First-principles data

wurtzite-derived Mg₂PN₃ by HSE06 => onset of strong absorption (10 per μm) 6.443 eV, reflectance at 589 nm 10.22 %, refractive index at 589 nm 1.940, extinction coefficient at 589 nm 0.000, refractive index at 193 nm 2.507, extinction coefficient at 193 nm 0.143
Na3AuS2 (space group R32) by MACE-MPA-0 (machine-learned potential) => volume 30.6 Å³/atom; vs observed: Na3AuS2 (R-3c): volume 23.31 Å³/atom (diffraction)